## MoWGe₂Si₂ (Amm2)
GGA-PBEsol results
volume: 14.1 Å^3/atom

## BaZnAlSi₂(100) surface (I-4m2), 8.9 Å film
HSE06 results
remark: doubtful: it includes the strain energy of another functional's geometry
specific surface energy: 0.66 J/m2

## Rb₂TiF₅(010) surface (Immm), 15.8 Å film
r²SCAN results
workfunction: 2.46 eV

## CoPt₄Ni₃Si₈ (Pm)
optB88-vdW results
density of states within about 0.4 eV of the Fermi energy: 0.263 states/eV per atom

## Cu2Ge3O8 (C2/m), (100) surface, 9.6 Å film
GGA-PBEsol results
remark: not the ground state
conduction band minimum below the vacuum level: 6.05 eV

## m-lanthanum orthoniobate
HSE06 results
calculated width of the largest electronic gap close to EF: 5.465 eV
calculated HOMO-LUMO gap: 5.465 eV
expt.: band gap = 4.35 eV (monoclinic fergusonite, powder, UV-vis diffuse reflectance)

## Pd₇In (Fm-3m)
MS-B86bl results
density of states within about 0.4 eV of the Fermi energy: 1.169 states/eV per atom

## Ta2W9Mo (P-3m1), (10-10) surface, 3.9 Å film
r²SCAN results
calculated VBM–CBM gap: 0.00 eV

## ZrNb3CN3 (P3m1), (11-20) surface, 6.1 Å film
r²SCAN+SOC results
remark: doubtful: it includes the strain energy of another functional's geometry
specific surface energy: 2.73 J/m2

## BAl₄PSb₂As₂ (Pm)
GGA-PBEsol results
volume: 22.8 Å^3/atom

## Ba₃Sr₃Ca(0001) surface (P6₃/m), 3.4 Å film
vdW-DF-cx results
calculated VBM–CBM gap: 0.00 eV

## CaPtCuGa₂(100) surface (I-4m2), 8.2 Å film
PET-OMAD-S (machine-learned potential) results
specific surface energy: 0.96 J/m2